Simulation summary

DFT-LDA gives Ge2Al2O5 [P-3m1] (same cell size and shape as Ge2Ga2O5) a mh* (harmonic average over directions) of 1.054 mₑ.
GLLB-SC predicts that Al2InN3 [Cmc21] (under biaxial strain of +3% in the (001) plane, other dimensions fixed) has a theoretical minimum vertical band gap of 3.092 eV.
DFT (PBE) predicts that ordered In0.5Al0.5N [P3m1] (+2.4% [1-100]/[0001] shear strain) has a me* of 0.12 mₑ.
DFT-LDA gives Ba2FeTaO6 [P4/mmm] a cell volume per atom of 12.7 A^3/atom.
MACE-MPA-0 (machine-learned potential) gives GeSiCSn [Pmm2] (remark: doubtful: it relaxed to a cell whose proportions differ from the given one's by over 8%) a cell volume per atom of 18.1 A^3/atom.
DFT (PBEsol) predicts that LiTiV2O6 [Cm] (-0.8% biaxial strain in the (100) plane) has a maximum spin magnetic moment on a single atom of 1.404 μB, an E(ε) − E(0) of -0.146 meV per atom and a half-trace of the in-plane stress tensor (compression negative) of 0.161 GPa.
PET-MAD-S 1.6 (machine-learned potential) predicts that In3ScO6 [R3] (biaxially strained by -3% in the (0001) plane) has an E(ε) − E(0) of 24.89 meV per atom and a half-trace of the in-plane stress tensor (compression negative) of -10.66 GPa.
DFT (PBEsol) predicts that Sc2InGaS6 [Cm] has a cell volume per atom of 21.1 A^3/atom.
DFT-LDA gives SnMoS4 [P-6m2] (+1% biaxial strain in the (0001) plane) (remark: without LO-TO splitting) a maximum zone-center phonon frequency (no LO-TO splitting) of 425 cm^-1.
HSE06+D3(BJ) gives a freestanding sheet of Al2NCl (biaxial in-plane strain ε = +3%) a theoretical minimum vertical band gap of 3.711 eV.
PBE+U gives BaVO3 [Pm-3m] a density of electronic states g(E) within roughly 0.2 eV on either side of the Fermi level of 0.323 states/eV per atom, a spin polarization around the Fermi energy of 100 % and a maximum spin magnetic moment on a single atom of 1.188 μB.
DFT (PBE) gives BaCaZr2O6 [Pm] a cell volume per atom of 14.9 A^3/atom.
DFT (PBE) gives Hg3SeTe2 [C222] a cell volume per atom of 30.9 A^3/atom.
DFT (PBE) predicts that cristobalite-type BPO4 [I-4] has an isotropic shear modulus μ (Hill approximation) of 60.85 GPa, a polycrystalline Young's modulus (Hill) of 135.3 GPa, a C11 of 147.9 GPa, a C12 of -37.24 GPa and a C13 of 43.79 GPa.
PBE+D3(BJ) gives WSTe [P-6m2] a D_calc of 9.298 g/cm3, an average nearest-neighbor distance of 2.570 Å, a unit cell dimension a of 3.308 Å, a unit cell dimension c of 12.95 Å and a mean W-site bond distance (CN = 6) of 2.570 Å.
DFT (PBEsol) predicts that TlLuS2 [R-3m] (remark: doubtful) has a theoretical energy band gap of 1.00 eV.
DFT (PBEsol) predicts that a freestanding sheet of In2GaTe3 (same cell size and shape as In2GaSe3) has an average nearest-neighbor distance of 2.652 Å, a thickness excluding van der Waals radii of 6.163 Å and a mean Te-site bond distance (CN = 3) of 2.719 Å.
When GaAs (zincblende, F-43m) is measured, the band gap is 1.42 eV (300 K, spectroscopic ellipsometry). hybrid DFT (HSE06) predicts that WZ GaAs has a theoretical energy band gap of 0.94 eV.
MACE-MPA-0 (machine-learned potential) gives Cr4CN3 [Pmmm] a lowest zone-centre optic mode frequency (negative when imaginary) of -129.2 cm^-1.
DFT (PBE) gives PbZrO2Se [P4mm] (biaxially strained by -1% in the (100) plane) a cell volume per atom of 19.8 A^3/atom.
SevenNet-0 (machine-learned potential) gives Mn2NiZnAl4 [Pmmm] (biaxially strained by -4.5% in the (001) plane) an E(ε) − E(0) of 27.35 meV per atom and a half-trace of the in-plane stress tensor (compression negative) of -8.536 GPa.
PET-OMat-S (machine-learned potential) gives Cr4AlGeC2 [P-6m2] a cell volume per atom of 11.2 A^3/atom.
MS2 predicts that Sc2FeO3S [P-6m2] (ferromagnetic order) has a net magnetic moment μ of 0.57 Bohr magnetons per atom.
DFT (PBE) gives AgCdVO4 [Pnma] (uniaxial strain ε = -3.6% along [001]) an E(ε) − E(0) of 4.576 meV per atom and an applied uniaxial stress (σ > 0 for tension) of -2.757 GPa.